Simulation summary

With DFT (LDA), we obtain for Cs2PbMgBr6 (Pmm2) a hole effective mass (harmonic mean over directions) of 0.258 m_0. With DFT-PBEsol, we obtain for cubic CsPbBr3 a hole effective mass (harmonic mean over directions) of 0.131 m_0. Experimentally, CsPbBr3 (Pnma) has a hole mass of 0.26 m_e (angle-resolved photoelectron spectroscopy). With DFT (LDA), we obtain for Ge4N4OS (Cm) (-1% uniaxial strain along [010]) a hole effective mass (harmonic mean over directions) of 2.277 m_0, an elastic strain energy of 0.851 meV/atom and an applied uniaxial stress (σ > 0 for tension) of -1.684 GPa. Calculations on BaMgSn2O6 (P4/mmm) with DFT-PBEsol (remark: doubtful) yield a hole effective mass (harmonic mean over directions) of 1.518 m_0.